Crystal, Space group, Case, Theory, Remark, Result, lab value
Zn2Cd2S3Se, "R3m, rhombohedral", "+3% strain along the [0001] axis, no transverse cell relaxation", DFT (PBEsol), doubtful: the gap is so narrow that the bands may be inverted, hole conductivity effective mass (directional harmonic mean) 0.243 m_e, -
Ga4CdZnO8, "F-43m, cubic", external pressure of 5 GPa, HSE06@PBE, -, theoretical electronic band gap 3.78 eV, -
Al6MoNb, "P-6m2, hexagonal", -, DFT (PBE), -, density of states N(E) averaged over approximately E_F ± 0.2 eV 0.648 states/eV per atom, -
molybdenum(VI) sulfide, -, "2D sheet, biaxially strained in plane by +1%", hybrid DFT (HSE06), -, IP 6.62 eV, -
W2Mo, P-3m1, +3% biaxial strain in the (0001) plane, PET-MAD-S 1.6 (machine-learned potential), without LO-TO splitting, highest phonon wavenumber at q = 0 (without LO–TO splitting) 181 cm-1, -
TaWRu3Co3, P4mm, -1.5% biaxial strain in the (001) plane, DFT (PBEsol), -, atomic volume 12.6 Å^3/atom, -
InGa3Te4, P3m1, -, hybrid DFT (HSE06), -, theoretical electronic band gap 0.68 eV, -
MoTiWS6, -, "2D sheet, uniaxial strain of +1% in the sheet plane, transverse to the shortest primitive vector", GFN1-xTB (tight binding), doubtful: the gap is so narrow that the bands may be crossed or inverted, theoretical electronic band gap 0.06 eV, -
InAs, P63mc, on the lattice of InP, DFT (LDA), -, average nearest-neighbor distance ⟨d_NN⟩ 2.524 angstrom; mean distance d_avg of the 4 nearest atoms from the As site 2.525 angstrom, -
indium(II) sulfide, "C2/m, monoclinic", external pressure of 1.5 GPa, vdW-DF-cx, -, atomic volume 21.9 Å^3/atom, InS (Pnnm) at ambient pressure: volume 23.29 Å³/atom (diffraction)
CoPtOSe, "R3m, rhombohedral", +1.6% (0001) biaxial strain, DFT (PBEsol), -, out-of-plane strain ε_⊥ for the (0001) orientation -0.837 %, -
titanium monosilicide, "Cmmm, orthorhombic", -2% [001] uniaxial strain, DFT (PBEsol), -, maximum first-shell Ti–neighbour separation r_max 2.776 angstrom; average lateral strain 0.722 %, -
Na6CdCl8, Fm-3m, -, PET-OMAD-S (machine-learned potential), -, formation energy -1.70 eV atom⁻¹, -
ZB gallium monoarsenide, -, -1.5% (001) biaxial strain, GFN1-xTB (tight binding), -, energy difference ΔE with respect to the unstrained lattice 2.899 meV/atom; half-trace of the in-plane stress tensor (compression negative) -1.330 GPa, -
HfTaMoC3, C2/c, -, DFT (r2SCAN), -, density of states N(E) averaged over approximately E_F ± 0.4 eV 0.378 states/eV per atom, -
cotunnite (plumbous chloride), "Pnma, orthorhombic", +1.2% (010) biaxial strain, rSCAN, doubtful, CBM effective mass 0.62 m_e, -